formula  space group  case  measured  theory  remark  result
Sn$_{2}$GeSi$_{5}$  Cm, No. 8  -  -  HSE06@PBE  doubtful: the step to a band edge, which was taken from another method's bands, may not hold here  calculated energy gap between occupied and unoccupied states 0.000 eV
TaV$_{2}$C$_{3}$  Immm, No. 71  -  -  PET-MAD-S 1.6 (machine-learned potential)  -  ΔH$_{f}$ -0.62 eV atom⁻¹
(010) CdZn$_{2}$SSe$_{2}$ surface  Cm, No. 8  8.1-Å-thick slab  -  MACE-MPA-0 (machine-learned potential)  -  E$_{surf}$ 0.28 J/m²
Sc$_{2}$AlInN$_{4}$  P2/m, No. 10  -  -  PBEsol  -  electron effective mass m* 0.41 m0
SnSi$_{4}$C$_{5}$  R3m, No. 160  neutral Sn vacancy (V$_\text{Sn}$), 40-atom supercell, referenced to the pure elements  -  MACE-MPA-0 (machine-learned potential)  -  formation enthalpy 2.75 eV
Mo2GaC MAX phase  P63/mmc  under +1.2% of biaxial strain in the (0001) plane (on the ordered crystal's own axes)  -  r2SCAN  -  electronic density of states near the Fermi level (within about 0.4 eV) 0.554 states/eV per atom
zirconium disilicide (ZrSi$_{2}$)  C2/c, No. 15  Y on the Zr site (Y$_\text{Zr}$), sublattice concentration 1/10  -  r2SCAN  -  lattice constant a 3.704 angstrom; unit-cell edge length b 15.04 angstrom; c 3.670 angstrom; mean distance between the dopant and its 10 nearest neighbours 2.876 angstrom; lattice volume change on a per-atom basis 1.645 %
(001) β-disilver selenide surface  -  7.7-Å-thick slab  bulk Ag2Se (P212121): band gap 0.2 eV (polycrystal)  PBEsol  -  calculated E$_{g}$ (direct) 0.622 eV
(11-20) B$_{2}$AlAsSb$_{2}$ surface  P3m1, No. 156  5.7-Å-thick slab  -  HSE06+D3(BJ)  doubtful: the run may have ended in a false, metastable or unconverged electronic or spin state  calculated electronic band gap 0.00 eV
γ-zinc(II) chloride  -  2D sheet, N = 2 layers  -  PBE+D3(BJ)  -  E$_{vac}$ − E$_{CBM}$ 3.62 eV
K2ClBr  R-3m  (11-20) surface, 9.2 Å film  -  PBE  -  mean nearest-neighbour distance 3.122 angstrom; film thickness (nucleus to nucleus) 7.112 angstrom; min. internuclear distance 3.073 angstrom
(010) Sn$_{3}$Ge$_{3}$SeS$_{2}$Te$_{3}$ surface  Cm, No. 8  18.6-Å-thick slab  -  PBE  -  ionization potential 4.53 eV
MgPbSSe  Cm, No. 8  Cl on the S site (Cl$_\text{S}$), 11.1% Cl doping, -1.6% biaxial strain in the (11-20) plane  -  PBE  -  lattice constant a 6.878 angstrom; unit-cell edge length b 4.112 angstrom; c 7.041 angstrom; mean distance between the dopant and its 6 nearest neighbours 2.969 angstrom; lattice volume change on a per-atom basis 0.471 %
molybdenum(IV) telluride (MoTe$_{2}$)  -  neutral Mo vacancy (V$_\text{Mo}$) in a sheet, 36-atom supercell, Te-rich conditions  -  PBEsol  -  formation enthalpy 3.22 eV
ScVSi$_{2}$S$_{2}$  P4mm, No. 99  In on the Si site (In$_\text{Si}$), sublattice concentration 1/8  -  PBE  doubtful  total spin magnetic moment of the cell 1.322 μ_B
MgNi$_{4}$O$_{5}$  R-3m, No. 166  neutral antisite Mg on the Ni sublattice (Mg$_\text{Ni}$) (site 2 of 2), supercell of 40 atoms  -  PBEsol  -  spin polarization around the Fermi energy -19.89 %; highest spin moment of any atom 1.523 μ_B
Hf$_{2}$Ge  I4/mcm, No. 140  neutral Hf vacancy (V$_\text{Hf}$), supercell of 24 atoms  -  LDA  -  electronic density of states near the Fermi level (within about 0.4 eV) 0.680 states/eV per atom
fluorite-type cobalt disilicide  Fm-3m, No. 225  As on the Si site (As$_\text{Si}$), sublattice concentration 1/16  -  revTPSS  doubtful: it includes the strain energy of another functional's geometry  substitution energy 0.81 eV
Zn$_{3}$CdO$_{4}$  P-43m, No. 215  -  -  PBE  -  ΔH$_{f}$ -1.28 eV atom⁻¹
stishovite (silicon(IV) oxide)  P4$_{2}$/mnm, No. 136  (001) surface plane, 6.7-Å-thick slab  SiO2 (amorphous): electron affinity 0.9 eV (300 K, approximate)  PBEsol  -  E$_{vac}$ − E$_{CBM}$ 4.54 eV
SrCd$_{2}$Sb$_{2}$  -  (11-20) surface slab, about 9 Å thick, with phosphorus in place of the outermost antimony  -  HSE06  -  E$_{vac}$ − E$_{CBM}$ 2.80 eV
PtNiGeSi  Pmn2$_{1}$, No. 31  Ga on the Pt site (Ga$_\text{Pt}$), sublattice concentration 1/8  -  RPBE  -  electronic density of states near the Fermi level (within about 0.4 eV) 0.320 states/eV per atom
SrCu$_{2}$S$_{2}$  I4/mmm, No. 139  -  -  HSE06  -  calculated largest energy gap near the Fermi level 2.011 eV; calculated energy gap between occupied and unoccupied states 2.011 eV
(11-20) SrInAl$_{2}$Sb surface  P3m1, No. 156  9.0-Å-thick slab  -  PBE  -  work function 3.28 eV
MgLaGa  P31m  Sn substituting for Mg, 1 in 9  -  PBE  doubtful: it includes the strain energy of another functional's geometry  substitution energy -0.20 eV
InGa$_{3}$Al$_{2}$N$_{6}$  Pm, No. 6  neutral Ga vacancy (V$_\text{Ga}$) (site 1 of 3), supercell of 24 atoms  -  r2SCAN  -  highest spin moment of any atom 0.549 μ_B
(110) WGeSi surface  I4mm, No. 107  4.6-Å-thick slab  -  PBEsol  -  E$_{surf}$ 2.15 J/m²
(11-20) Zn$_{2}$AsI surface  P3m1, No. 156  4.2-Å-thick slab  -  PET-MAD-S 1.6 (machine-learned potential)  -  E$_{surf}$ 0.24 J/m²
α-quartz BeF2  P3121  neutral Be vacancy, 27-atom cell  -  PBE  -  mean radial shift ⟨Δr⟩ of the defect's first neighbours (negative if inward) -0.054 angstrom; largest host-atom relaxation distance 0.578 angstrom
YB4  P4/mbm  F substituting for B (site 2 of 3), 1 in 32  -  LDA  -  substitution energy 1.40 eV
CdSnF$_{6}$  R-3, No. 148  neutral Sn vacancy (V$_\text{Sn}$), biaxially strained by +1.2% in the (0001) plane, cell of 32 atoms  -  PBE  doubtful  total spin magnetic moment of the cell 4.001 μ_B
Cd$_{2}$HgS$_{2}$Se  P3m1, No. 156  neutral H in an interstitial position (H$_\text{i}$), supercell of 24 atoms  -  PBE  -  largest host-atom relaxation distance 0.677 angstrom